Calculated properties

compound & space group & case & experiment & functional & remark & result \\
\hline
Al$_{5}$P$_{2}$As$_{3}$ & No. 44 & - & - & PBEsol & - & reciprocal of the direction-averaged inverse hole effective mass 0.395 mₑ \\
SnGeSiS$_{6}$ & No. 9 & under 2 GPa pressure & - & PBE & doubtful & reciprocal of the direction-averaged inverse hole effective mass 1.069 mₑ \\
silicon carbide & No. 156 & under 4.5 GPa pressure & SiC (α, P63mc) at ambient pressure: hole mass = 1 m_e (weighted average) & RPBE & - & reciprocal of the direction-averaged inverse hole effective mass 0.566 mₑ \\
MgHgZnTe$_{3}$ & No. 44 & ε_[010] = -1%, uniaxial & - & PBEsol & - & reciprocal of the direction-averaged inverse hole effective mass 0.173 mₑ; strain energy 0.485 meV per atom; uniaxial stress (+ tensile, − compressive) -0.455 GPa \\
PbSnSSe & Pm & - & - & GLLB-SC & - & reciprocal of the direction-averaged inverse hole effective mass 0.613 mₑ \\
calcium phosphide & No. 164 & - & - & GLLB-SC & - & reciprocal of the direction-averaged inverse hole effective mass 0.560 mₑ \\
ZnTaNbO6 & P42nm & - & - & PBEsol & - & reciprocal of the direction-averaged inverse hole effective mass 1.870 mₑ \\
orthorhombic GeS & Pnma & -1% uniaxial strain along [001] & unstrained GeS (orthorhombic layered, Pnma): hole mass = 1.59 m_e (along b, 77 K, ARPES) & LDA & doubtful: the k-points may have missed a band edge, or a crossing of bands & reciprocal of the direction-averaged inverse hole effective mass 0.363 mₑ \\
Pb$_{2}$BiNbO$_{6}$ & No. 25 & under 6 GPa pressure & - & r2SCAN+rVV10 & - & reciprocal of the direction-averaged inverse hole effective mass 0.584 mₑ \\
Zr3Si3N8 & R3 & on the lattice of Zr3Ge3N8 & - & PBE & doubtful & reciprocal of the direction-averaged inverse hole effective mass 2.385 mₑ \\
InCu7O4 & P2/m & +3% biaxial strain in the (100) plane, other dimensions held & - & PBE & doubtful & reciprocal of the direction-averaged inverse hole effective mass 1.166 mₑ; strain energy 12.23 meV per atom \\
InGaSTe & No. 6 & +1.6% (001) biaxial strain & - & r2SCAN & - & reciprocal of the direction-averaged inverse hole effective mass 1.200 mₑ \\